{"compound": "Au3In3N2Bi2", "space_group": "P4mm, No. 99", "method": "PBE", "volume [Å³/atom]": 22.2}
{"compound": "B1 BaTe", "method": "PBE+D3(BJ)", "volume [Å³/atom]": 42.4, "experiment": "volume 42.62 Å³/atom (diffraction)"}
{"compound": "FePt2Pd", "space_group": "P4/mmm, No. 123", "method": "EAM (force field)", "volume [Å³/atom]": 13.9}
{"compound": "rock-salt BaS", "space_group": "Fm-3m", "system": "at 2 GPa", "method": "LDA", "volume [Å³/atom]": 29.9, "experiment": "BaS (Fm-3m) at ambient pressure: volume 32.58 Å³/atom (diffraction)"}